Simulation summary

Compound & Symmetry & Case & Theory & Result & observed \\
\hline
AlGa2In3N6 & P3m1 & - & GFN1-xTB (tight binding) & shear modulus (Hill average) 36.30 GPa; Young's modulus (Hill average) 95.51 GPa; elastic constant C11 133.8 GPa; elastic constant C12 59.68 GPa; elastic constant C13 56.34 GPa; elastic constant C33 166.8 GPa & - \\
GaAs & P6_3/mmc & - & GFN1-xTB (tight binding) & shear modulus (Hill average) 15.98 GPa; Young's modulus (Hill average) 44.34 GPa; energy relative to the zinc blende structure 258.1 meV/atom & GaAs (F-43m): shear modulus 46.6 GPa, Young's modulus 123 GPa \\
AgLiCl2 & R-3m & - & PET-MAD-S 1.6 (machine-learned potential) & shear modulus (Hill average) 14.42 GPa; Young's modulus (Hill average) 38.53 GPa; elastic constant C11 54.85 GPa; elastic constant C12 26.31 GPa; elastic constant C13 31.79 GPa; elastic constant C33 66.16 GPa & - \\
CuNb2MoCo8 & P-4m2 & - & MACE-MPA-0 (machine-learned potential) & shear modulus (Hill average) 77.77 GPa; Young's modulus (Hill average) 207.2 GPa; elastic constant C11 313.1 GPa; elastic constant C12 140.5 GPa; elastic constant C13 162.7 GPa; elastic constant C33 290.2 GPa & - \\
Na3AuO & Pm-3m & - & PW91 & shear modulus (Hill average) 20.41 GPa; Young's modulus (Hill average) 50.49 GPa; elastic constant C11 62.86 GPa; elastic constant C12 16.54 GPa; elastic constant C44 18.76 GPa & - \\
Ga2AlAs2Sb & Cm & - & PET-OMAD-S+D3(BJ) (machine-learned potential) & shear modulus (Hill average) 35.17 GPa; Young's modulus (Hill average) 89.24 GPa; Poisson's ratio (Hill average) 0.269; Vickers hardness (empirical estimate) 5.311 GPa; longitudinal speed of sound in a polycrystal 4.675 km/s; transverse speed of sound in a polycrystal 2.629 km/s & - \\
Ni2CoWSi8 & P4mm & - & PET-OMat-S (machine-learned potential) & shear modulus (Hill average) 73.21 GPa; Young's modulus (Hill average) 191.3 GPa; elastic constant C11 243.5 GPa; elastic constant C12 109.0 GPa; elastic constant C13 136.0 GPa; elastic constant C33 232.6 GPa & - \\
ordered WNbSi1.5Ge0.5 & Pmm2 & - & PET-OMAD-S (machine-learned potential) & shear modulus (Hill average) 72.15 GPa; Young's modulus (Hill average) 191.3 GPa & - \\
SnSi2Ge3 & Imm2 & - & GFN1-xTB (tight binding) & shear modulus (Hill average) 33.68 GPa; Young's modulus (Hill average) 87.86 GPa & - \\
InAs & Pa-3 & - & RPBE & shear modulus (Hill average) 23.71 GPa; Young's modulus (Hill average) 60.23 GPa; elastic constant C11 75.42 GPa; elastic constant C12 27.77 GPa; elastic constant C44 23.64 GPa; Poisson's ratio (Hill average) 0.270 & InAs (F-43m): shear modulus 29.5 GPa (isotropic average of measured elastic constants), Young's modulus 74 GPa, Poisson's ratio 0.28 (polycrystal) \\
TiO2 & P4_2/mnm & with the lattice vectors of SnO2 & PET-OMat-S (machine-learned potential) & shear modulus (Hill average) 68.57 GPa; Young's modulus (Hill average) 159.1 GPa; elastic constant C11 119.1 GPa; elastic constant C12 13.69 GPa; elastic constant C13 77.39 GPa; elastic constant C33 239.3 GPa & unstrained TiO2 (rutile, P42/mnm): shear modulus 110 GPa (298 K), Young's modulus 283 GPa (ceramic), C11 273 GPa (single crystal, 293 K), C12 177 GPa (298 K), C13 149 GPa (single crystal, 293 K), C33 483.95 GPa (single crystal, 298 K) \\
AlGa2As3 & Cm & - & GFN1-xTB (tight binding) & shear modulus (Hill average) 27.77 GPa; Young's modulus (Hill average) 72.04 GPa; highest zone-centre vibration of the computed cell 320.7 cm⁻¹; energy relative to the Imm2 order 2.591 meV/atom & - \\
FeCo3PtNi3 & P4mm & - & PET-OMat-S (machine-learned potential) & shear modulus (Hill average) 90.57 GPa; Young's modulus (Hill average) 228.0 GPa; elastic constant C11 229.7 GPa; elastic constant C12 122.2 GPa; elastic constant C13 122.1 GPa; elastic constant C33 224.7 GPa & - \\
CrMoN2 & P-3m1 & - & MACE-MPA-0 (machine-learned potential) & shear modulus (Hill average) 191.5 GPa; Young's modulus (Hill average) 497.1 GPa; elastic constant C11 628.0 GPa; elastic constant C12 268.3 GPa; elastic constant C13 291.6 GPa; elastic constant C33 755.2 GPa & - \\
Pt2Co3Fe & P3m1 & - & EAM (force field) & shear modulus (Hill average) 53.41 GPa; Young's modulus (Hill average) 147.0 GPa; elastic constant C11 268.3 GPa; elastic constant C12 182.0 GPa; elastic constant C13 146.0 GPa; elastic constant C33 298.1 GPa & - \\
CsCl-type RuSi & - & - & DFT (PBE) & shear modulus (Hill average) 103.8 GPa; Young's modulus (Hill average) 273.9 GPa; elastic constant C11 496.5 GPa; elastic constant C12 132.2 GPa; elastic constant C44 69.87 GPa; Poisson's ratio (Hill average) 0.320 & - \\